Calculated properties

TM run on Zr3TiTa2Ge4 in Amm2 finished: density of states within about 0.2 eV of the Fermi energy = 0.444 states/eV per atom
PBEsol+SOC run on vanadium(IV) carbide (VC) in P-6m2 finished: density of states within about 0.2 eV of the Fermi energy = 0.783 states/eV per atom, highest spin moment of any atom = 0.567 Bohr magnetons, largest magnitude of the atomic orbital moment μ_L = 0.014 Bohr magnetons
r²SCAN run on MnGa4 in Im-3m, +2% biaxial strain in the (110) plane (remark: not the ground state) finished: density of states within about 0.2 eV of the Fermi energy = 0.294 states/eV per atom, spin polarisation near the Fermi level = 72.09 %, highest spin moment of any atom = 1.212 Bohr magnetons, orbital magnetic moment of the most magnetic element = -0.005 Bohr magnetons, strain energy = 8.496 meV atom⁻¹, half-trace of the in-plane stress tensor (compression negative) = 3.859 GPa [experimental value: unstrained MnGa4 (cubic PtHg4 type, Im-3m): ordered moment = 0.8 μB (for Mn, 1.5 K, neutron powder diffraction)]
LDA run on InGa2 in I4/mmm finished: density of states within about 0.2 eV of the Fermi energy = 0.420 states/eV per atom, mean carrier speed at the Fermi energy = 13.01 10⁵ m/s
GGA-PBEsol run on Cu7Ag in P-6m2, -0.75% (10-10) biaxial strain finished: density of states within about 0.2 eV of the Fermi energy = 0.342 states/eV per atom, strain energy = 0.769 meV atom⁻¹, half-trace of the in-plane stress tensor (compression negative) = -1.412 GPa
r²SCAN run on Zr5Ni4Al in P4/m, under uniaxial strain of +0.8% in the [110] direction finished: density of states within about 0.2 eV of the Fermi energy = 0.615 states/eV per atom, strain energy = 0.416 meV atom⁻¹, uniaxial normal stress (compression negative) = 1.105 GPa
BEEF-vdW run on Sc2NO in R-3m finished: density of states within about 0.2 eV of the Fermi energy = 0.279 states/eV per atom, mean carrier speed at the Fermi energy = 6.463 10⁵ m/s
PBEsol+U run on PrAgAl3 in I4mm (remark: doubtful: the cell isn't fully relaxed) finished: density of states within about 0.2 eV of the Fermi energy = 1.876 states/eV per atom, spin polarisation near the Fermi level = 86.67 %, highest spin moment of any atom = 1.813 Bohr magnetons
LDA run on Cu3ZnTe4 in P-43m finished: density of states within about 0.2 eV of the Fermi energy = 0.527 states/eV per atom
PBEsol+U run on ErZnSn in P63/mmc finished: density of states within about 0.2 eV of the Fermi energy = 1.379 states/eV per atom, spin polarisation near the Fermi level = -67.36 %, highest spin moment of any atom = 2.966 Bohr magnetons
HSE run on NiMo5 in Cmmm finished: density of states within about 0.2 eV of the Fermi energy = 0.791 states/eV per atom
r²SCAN+D3(BJ) run on ordered Zr0.5Ti0.5Te2 in P2/m, ε = +2% along [001], all other strain components zero finished: density of states within about 0.2 eV of the Fermi energy = 0.306 states/eV per atom, strain energy = 2.877 meV atom⁻¹, uniaxial normal stress (compression negative) = 1.648 GPa
GGA-PBEsol run on HfZrCo2Cu2Zn2 in P-4m2 finished: density of states within about 0.2 eV of the Fermi energy = 0.793 states/eV per atom, spin polarisation near the Fermi level = 0.07 %, highest spin moment of any atom = 0.279 Bohr magnetons
GGA-PBEsol run on Mn2RhN in P-6m2 finished: density of states within about 0.2 eV of the Fermi energy = 1.148 states/eV per atom, mean carrier speed at the Fermi energy = 2.759 10⁵ m/s
GGA-PBEsol run on CoAg3Sn4 in P-3m1 finished: density of states within about 0.2 eV of the Fermi energy = 0.419 states/eV per atom
optB88-vdW run on NiCuAl4 in P3m1, -3% (10-10) biaxial strain finished: density of states within about 0.2 eV of the Fermi energy = 0.335 states/eV per atom
GGA-PBEsol run on LaIrInGa4 in P4/mmm finished: density of states within about 0.2 eV of the Fermi energy = 0.323 states/eV per atom
HSE run on HfRh5 in Cmmm, -0.5% (001) biaxial strain finished: density of states within about 0.2 eV of the Fermi energy = 0.700 states/eV per atom, strain energy = 0.908 meV atom⁻¹, half-trace of the in-plane stress tensor (compression negative) = -2.062 GPa
HSE run on VPt4Si5 in P3m1, +0.8% biaxial strain in the (0001) plane finished: density of states within about 0.2 eV of the Fermi energy = 0.244 states/eV per atom, strain energy = 2.080 meV atom⁻¹, half-trace of the in-plane stress tensor (compression negative) = 2.607 GPa
vdW-DF-C09 run on ordered Mo0.5W0.5Pt2 in C2/m, +1.6% (100) biaxial strain finished: density of states within about 0.2 eV of the Fermi energy = 0.597 states/eV per atom
r²SCAN+SOC run on V4N in Pm-3m finished: density of states within about 0.2 eV of the Fermi energy = 1.136 states/eV per atom
r²SCAN run on Ti2CoZn in P4/mmm finished: density of states within about 0.2 eV of the Fermi energy = 0.872 states/eV per atom, mean carrier speed at the Fermi energy = 2.662 10⁵ m/s
GGA-PBEsol run on Ti5Rh4Pt in P4/mmm, at the lattice parameters of Ti5Co4Pt finished: density of states within about 0.2 eV of the Fermi energy = 1.145 states/eV per atom
OFR2 run on Ca2WO4 in I4/mmm finished: density of states within about 0.2 eV of the Fermi energy = 0.346 states/eV per atom